Crystal & Symmetry & Case & Method & Remark & Result & observed \\
\hline
Zn3N2 & Ia-3 & - & HISS & - & computed largest spacing between adjacent energy levels near the Fermi level 1.703 eV; computed highest occupied to lowest unoccupied eigenvalue gap 1.703 eV & Zn3N2 (Ia-3): optical gap = 1.28 eV (film, optical transmission) \\
orthorhombic Cs$_2$PdS$_2$ & Cmc2$_1$, #36 & Pt atom occupying a Pd lattice site (PtPd), 16.7% Pt-doped & HSE & - & computed largest spacing between adjacent energy levels near the Fermi level 2.155 eV; computed highest occupied to lowest unoccupied eigenvalue gap 2.155 eV & - \\
monoclinic ZrS$_2$ & C2/m, #12 & neutral Zr vacancy (VZr) (site 1 of 2), supercell of 36 atoms & DD-PBE0 & - & computed largest spacing between adjacent energy levels near the Fermi level 1.905 eV; computed highest occupied to lowest unoccupied eigenvalue gap 1.905 eV & undoped ZrS2 (1T octahedral layered, P-3m1): band gap = 1.68 eV \\
monoclinic LiInW$_2$O$_8$ & C2/c, #15 & neutral O vacancy (VO) (site 3 of 4), supercell of 48 atoms & HSE & - & computed largest spacing between adjacent energy levels near the Fermi level 2.711 eV; computed highest occupied to lowest unoccupied eigenvalue gap 2.711 eV & - \\
zinc-blende InP & F-43m & - & SG4 & - & computed largest spacing between adjacent energy levels near the Fermi level 0.549 eV; computed highest occupied to lowest unoccupied eigenvalue gap 0.549 eV & band gap = 1.35 eV (sphalerite, at Γ) \\
tetragonal ordered Ag$_2$S$_{0.5}$Se$_{0.5}$ & P4mm, #99 & - & HSE & - & computed largest spacing between adjacent energy levels near the Fermi level 1.732 eV; computed highest occupied to lowest unoccupied eigenvalue gap 1.732 eV & - \\
triclinic BiSbSe$_2$Te & P-1, #2 & I atom occupying a Se lattice site (ISe) (next to 2 Bi and 1 Sb), 1 out of 12 & HSE06+D3(BJ) & - & computed largest spacing between adjacent energy levels near the Fermi level 0.745 eV; computed highest occupied to lowest unoccupied eigenvalue gap 0.000 eV & undoped BiSbSe2Te (alloy, R-3m): band gap = 0.26 eV (5 K, onset of infrared transmittance) \\
monoclinic ordered Hg$_{0.6}$Zn$_{0.4}$Te & Cm, #8 & Se atom occupying a Te lattice site (SeTe) (site 4 of 5), 1 out of 15 & HSE & - & computed largest spacing between adjacent energy levels near the Fermi level 0.516 eV; computed highest occupied to lowest unoccupied eigenvalue gap 0.516 eV & - \\
γ-InSe & - & Pd atom occupying a Se lattice site (PdSe) (site 1 of 2), 12.5% Pd-doped & DD-r²SCANH & - & computed largest spacing between adjacent energy levels near the Fermi level 0.805 eV; computed highest occupied to lowest unoccupied eigenvalue gap 0.805 eV & undoped InSe (γ, R3m): band gap = 1.29 eV \\
trigonal Hf$_2$TiSiC$_4$ & P3m1, #156 & - & r²SCAN & - & computed largest spacing between adjacent energy levels near the Fermi level 1.087 eV; computed highest occupied to lowest unoccupied eigenvalue gap 1.087 eV & - \\
monoclinic Sr$_2$CaP$_4$ & Cc, #9 & - & DSH & - & computed largest spacing between adjacent energy levels near the Fermi level 1.624 eV; computed highest occupied to lowest unoccupied eigenvalue gap 1.624 eV & - \\
tetragonal SnGeSi$_2$O$_8$ & P-4, #81 & H atom occupying an O lattice site (HO) (next to 1 Si), 1 out of 16 & optB86b-vdW & - & computed largest spacing between adjacent energy levels near the Fermi level 1.687 eV; computed highest occupied to lowest unoccupied eigenvalue gap 0.597 eV & - \\
Ba2AuO2Cl & R-3m & Br substituting for Cl, 1 in 7 & r²SCAN & - & computed largest spacing between adjacent energy levels near the Fermi level 2.623 eV; computed highest occupied to lowest unoccupied eigenvalue gap 2.623 eV & - \\
trigonal Ge$_3$Bi$_{12}$Si$_2$Te$_{19}$ & P31m, #157 & pair arrangement: intermediate & r²SCAN+rVV10 & - & computed largest spacing between adjacent energy levels near the Fermi level 0.216 eV; computed highest occupied to lowest unoccupied eigenvalue gap 0.000 eV & - \\
trigonal NaSrLaF$_6$ & P3, #143 & O atom occupying a F lattice site (OF) (next to 8 F, 1 La, 1 Na and 2 Sr), 8.33% O-doped & GW (G₀W₀@HSE06) & doubtful & computed largest spacing between adjacent energy levels near the Fermi level 6.096 eV & - \\
ZrGeSiN4 & I2_12_12_1, #24 & aluminum replacing germanium (Al_Ge), 1 in 4 & LDA & doubtful: the moment doesn't fit the electron count, so bands are partly filled on this k-mesh & computed largest spacing between adjacent energy levels near the Fermi level 2.298 eV; computed highest occupied to lowest unoccupied eigenvalue gap 0.000 eV & - \\
orthorhombic Ag$_2$SnSiTe$_4$ & Fmm2, #42 & Au atom occupying a Sn lattice site (AuSn), 1 out of 4 & r²SCAN & - & computed largest spacing between adjacent energy levels near the Fermi level 0.392 eV; computed highest occupied to lowest unoccupied eigenvalue gap 0.000 eV & - \\
monoclinic GaAl$_7$N$_7$As & Pm, #6 & - & r²SCAN0 & doubtful & computed largest spacing between adjacent energy levels near the Fermi level 1.637 eV & - \\
cation-ordered rock-salt Li$_3$NbO$_4$ & - & Si atom occupying a Li lattice site (SiLi), 1 out of 12 & PBE0 & - & computed largest spacing between adjacent energy levels near the Fermi level 3.066 eV; computed highest occupied to lowest unoccupied eigenvalue gap 1.929 eV; net spin magnetisation per cell 1 μB; maximum spin magnetic moment on a single atom 0.618 μB & - \\
rhombohedral MgSe$_2$ & R-3m, #166 & - & TPSSh & doubtful & computed largest spacing between adjacent energy levels near the Fermi level 0.668 eV; computed highest occupied to lowest unoccupied eigenvalue gap 0.668 eV & - \\
monoclinic In$_5$P$_2$As$_2$Sb & Cm, #8 & neutral antisite Sb on the In sublattice (SbIn) (next to 3 P and 1 Sb), supercell of 30 atoms & HSE & - & computed largest spacing between adjacent energy levels near the Fermi level 0.539 eV; computed highest occupied to lowest unoccupied eigenvalue gap 0.539 eV & - \\
Hg6S2Se3Te & P-4m2 & neutral Hg vacancy (site 2 of 3), 24-atom cell & PBE0 & - & computed largest spacing between adjacent energy levels near the Fermi level 1.145 eV; computed highest occupied to lowest unoccupied eigenvalue gap 1.145 eV & - \\
trigonal Nb$_6$Mn$_3$O$_{11}$ & P-3m1, #164 & neutral Nb vacancy (VNb), supercell of 40 atoms & GW (G₀W₀@r²SCAN) & not the ground state; doubtful & computed largest spacing between adjacent energy levels near the Fermi level 0.508 eV; computed highest occupied to lowest unoccupied eigenvalue gap 0.508 eV & - \\
monoclinic MgCd$_5$S$_2$Te$_4$ & Cm, #8 & - & evGW0@PBEsol & - & computed largest spacing between adjacent energy levels near the Fermi level 0.995 eV; computed highest occupied to lowest unoccupied eigenvalue gap 0.995 eV & - \\